First-principles data

Q: What does DFT (PBE) give for Ga2AlN3 (I-4m2)?
A: The volume is 11.7 Å³ per atom.

When AuK3O (Pm-3m) is measured, the volume is 28.78 Å³/atom (diffraction).
Q: What does DFT (r2SCAN) give for antiperovskite AuK3O?
A: The volume is 28.6 Å³ per atom.

Task: estimate the PET-OMAD-S (machine-learned potential) result for Al2NP (R3m, no. 160).
Answer: volume 15.0 Å³ per atom

Experimentally, VPd2 (Immm) has a volume of 14.18 Å³/atom (diffraction).
Task: estimate the DFT (PBEsol) result for VPd2 (Immm).
Answer: volume 13.8 Å³ per atom

Task: estimate the DFT (r2SCAN) result for TiTaC2 (P4/mmm, no. 123) (1/1 superlattice).
Answer: volume 10.7 Å³ per atom

In the lab, unstrained SiC (F-43m) shows a volume of 10.35 Å³/atom (diffraction).
Task: estimate the DFT (r2SCAN) result for 3C-SiC (uniaxially strained by +1.5% along [111]).
Answer: volume 10.5 Å³ per atom

Q: What does RPBE give for Ga2Sr (P6/mmm, no. 191)?
A: The volume is 27.5 Å³ per atom.

Experimentally, NiAl (Pm-3m) has a volume of 11.96 Å³/atom (diffraction).
Task: estimate the DFT (PBEsol) result for NiAl (R-3m, no. 166).
Answer: volume 12.2 Å³ per atom

Q: What does DFT (PBE) give for GaBAs2 (P-4m2, no. 115) (+2.4% (001) biaxial strain)?
A: The volume is 19.2 Å³ per atom.

Task: estimate the GFN1-xTB (tight binding) result for B2NP (Cm, no. 8) (uniaxially strained by +0.75% along [010]).
Answer: volume 9.9 Å³ per atom

Task: estimate the DFT (PBE) result for AgRb3Br4 (Pm-3m, no. 221).
Answer: volume 38.5 Å³ per atom

Task: estimate the WC result for ZrC2 (P6/mmm).
Answer: volume 9.6 Å³ per atom

As measured, CuPd (Pm-3m) at ambient pressure has a volume of 13.34 Å³/atom (diffraction).
Q: What does MEAM (force field) give for CsCl-type CuPd (under 10 GPa pressure)?
A: The volume is 12.1 Å³ per atom.

Q: What does PET-OMAD-S (machine-learned potential) give for RuNbSb half-Heusler?
A: The volume is 19.1 Å³ per atom.

Task: estimate the DFT (PBE) result for Rh2AgRu (P3m1, no. 156).
Answer: volume 14.9 Å³ per atom

Experiment gives PdRb2Br6 (Fm-3m) a volume of 27.94 Å³/atom (diffraction).
Q: What does PET-OMat-S (machine-learned potential) give for vacancy-ordered double perovskite PdRb2Br6 (Fm-3m, no. 225)?
A: The volume is 34.0 Å³ per atom.

In the lab, TiC (Fm-3m) at ambient pressure shows a volume of 10.13 Å³/atom (diffraction).
Task: estimate the MACE-MPA-0 (machine-learned potential) result for cubic TiC (under 3 GPa pressure).
Answer: volume 10.1 Å³ per atom

In the lab, unstrained ScB2 (P6/mmm) shows a volume of 10.08 Å³/atom (diffraction).
Task: estimate the CHGNet 0.3.0 (machine-learned potential) result for AlB2-type ScB2 (P6/mmm, no. 191) (-1.6% (10-10) biaxial strain).
Answer: volume 9.9 Å³ per atom

Task: estimate the PET-OMAD-S (machine-learned potential) result for B3 AlP (uniaxially strained by -1% along [111]).
Answer: volume 20.4 Å³ per atom

Q: What does WC give for AlTi2C MAX phase (P63/mmc, no. 194)?
A: The volume is 13.7 Å³ per atom.

In experiments on unstrained Si (Fd-3m), the volume is 20.02 Å³/atom (diffraction).
Task: estimate the DFT (r2SCAN) result for hexagonal diamond Si (P63/mmc) (+3% biaxial strain in the (10-10) plane).
Answer: volume 21.1 Å³ per atom

In experiments on unstrained ZnS (P63mc), the volume is 19.81 Å³/atom (diffraction).
Task: estimate the DFT (PBEsol) result for wurtzite ZnS (P63mc) (+0.8% uniaxial strain along [0001]).
Answer: volume 19.2 Å³ per atom

When Au (Fm-3m) is measured, the volume is 16.96 Å³/atom (diffraction).
Q: What does DFT (r2SCAN) give for Au (Fm-3m)?
A: The volume is 17.5 Å³ per atom.

In experiments on unstrained AlRu (Pm-3m), the volume is 13.39 Å³/atom (diffraction).
Q: What does SevenNet-0 (machine-learned potential) give for B2 AlRu (+0.8% (001) biaxial strain)?
A: The volume is 13.7 Å³ per atom.